Relaxed structures from a DFT study of AlN (P63mc) with Sb on 2.78% of the N sites (1.3×10²¹ cm⁻³); periodic array of neutral dopants, at the undoped r2SCAN lattice

They can include metastable forms, forms that only their symmetry keeps from distorting, and reference structures, such as a clean host or a free molecule. Many lattices were held, and may come from another functional.

A doped cell (36 Al, 35 N and 1 Sb atoms), relaxed in r2SCAN on the undoped crystal's lattice:
72
Lattice="4.6606 -8.0724 0 -9.3212 0 0 0 0 -9.9581" pbc="T T T"
Al -4.66 -0.897 -9.951
Al 0.001 -3.587 -9.924
Sb -4.66 -6.278 -8.22
N -1.481 -6.289 -8.048
N 1.482 -6.289 -8.049
N 0 -3.587 -8.038
N -6.24 -3.52 -8.049
N -3.08 -3.52 -8.049
N -7.722 -0.954 -8.049
N -1.598 -0.953 -8.049
N -4.66 -0.896 -8.041
Al 0.001 -7.178 -7.464
Al -1.56 -4.488 -7.473
Al 1.56 -4.488 -7.473
Al -6.211 -1.792 -7.465
Al -3.11 -1.792 -7.465
Al 0 -1.786 -7.473
Al -2.807 -7.348 -7.284
Al 2.809 -7.348 -7.284
Al -4.66 -4.139 -7.285
N 0 -7.184 -5.566
N -1.551 -4.483 -5.57
N 1.551 -4.483 -5.57
N -6.206 -1.789 -5.566
N -3.114 -1.789 -5.566
N 0 -1.797 -5.569
N -3.042 -7.212 -5.423
N 3.044 -7.212 -5.423
N -4.66 -4.411 -5.424
Al -4.66 -6.278 -5.032
Al 0 -3.587 -4.972
Al -4.66 -0.897 -4.956
Al -1.508 -6.253 -4.939
Al 1.509 -6.253 -4.939
Al -6.258 -3.561 -4.939
Al -3.062 -3.561 -4.939
Al -7.766 -0.949 -4.939
Al -1.554 -0.949 -4.939
N -1.509 -6.25 -3.079
N 1.511 -6.25 -3.079
N -6.259 -3.564 -3.079
N -3.06 -3.564 -3.079
N 0.001 -3.588 -3.064
N -7.769 -0.949 -3.079
N -4.66 -0.897 -3.062
N -1.55 -0.949 -3.079
N -4.659 -6.279 -3.036
Al -3.035 -7.217 -2.615
Al 3.037 -7.216 -2.615
Al -4.66 -4.403 -2.616
Al 0.001 -7.175 -2.454
Al -1.541 -4.478 -2.453
Al 1.543 -4.478 -2.453
Al -6.214 -1.794 -2.454
Al -3.106 -1.794 -2.454
Al 0.001 -1.807 -2.453
N -3.027 -7.221 -0.759
N 3.03 -7.22 -0.759
N -4.66 -4.394 -0.759
Al -4.659 -6.279 -0.665
N 0.001 -7.178 -0.573
N -1.557 -4.487 -0.557
N 1.559 -4.487 -0.557
N -6.211 -1.792 -0.573
N -3.109 -1.792 -0.572
N 0.001 -1.788 -0.557
Al -1.568 -6.295 -0.001
Al 1.57 -6.295 -0.002
Al -6.19 -3.593 -0.002
Al -3.129 -3.593 -0.002
Al -7.76 -0.875 -0.001
Al -1.56 -0.874 -0.001
